HfZr3Ti3In (space group P3m1, trigonal), 2:2 superlattice; WC; mean density of states in a window of roughly ±0.4 eV centred on EF 1.180 states/eV per atom
Zr2CuRh (space group Cmmm), 1 + 1 superlattice; GGA-PBEsol; atomic volume 17 Å³/atom
SrAuSnPb (space group C2/m), 2 + 2 superlattice; GGA-PBEsol; atomic volume 28 Å³/atom
V5Cu (space group P4/mmm, tetragonal); LDA; mean density of states in a window of roughly ±0.4 eV centred on EF 1.282 states/eV per atom
Zr3Pt2Ni (space group P2_1/m, monoclinic); LDA; calculated band gap 0.0 eV
CoNi3Se2S2 (space group P-42m), 2 + 2 superlattice; PET-OMat-S (machine-learned potential); atomic volume 18 Å³/atom
V6PdPt (space group Pm-3, cubic), 1:1 superlattice; GGA-PBEsol; incompressibility 228 GPa
SnPbTe2 (space group P-6m2), 2 + 2 superlattice; LDA; mean density of states in a window of roughly ±0.4 eV centred on EF 0.158 states/eV per atom
ZrPd2Ga (space group P63/mmc); GGA-PBEsol; atomic volume 17 Å³/atom
La2AgAuO4 (space group P-1, triclinic), 1:1 superlattice; GGA-PBEsol (remark: doubtful); mh* (harmonic average over directions) 0.751 m₀
Mg2SnSiN4 (space group Pm), 2 + 2 superlattice; AK13; CBM effective mass 0.34 m₀
ordered Cr2FeAl0.5Ga0.5 (space group Pmmn, orthorhombic), 2:2 superlattice; GGA-PBEsol; ΔHf -0.1 eV per atom
Sr4Hg3Ga (space group Pmm2, orthorhombic); r2SCAN+D3(BJ)-ATM; atomic volume 32 Å³/atom
Hg2OTe (space group I-42d, tetragonal); HSE; calculated band gap 0.0 eV
2H-YCuO2 (space group P63/mmc); HSE; a 3.522 Å; length of lattice vector c 11.41 Å; theoretical density 4.997 g cm⁻³; average nearest-neighbor distance 1.938 Å; mean interatomic distance between copper and its 2 nearest neighbouring atoms 1.825 Å [measured: a = 3.522, c = 11.42 Å (powder)]
TaWRu4In2 (space group R-3m), 1 + 1 superlattice; r²SCAN; atomic volume 16 Å³/atom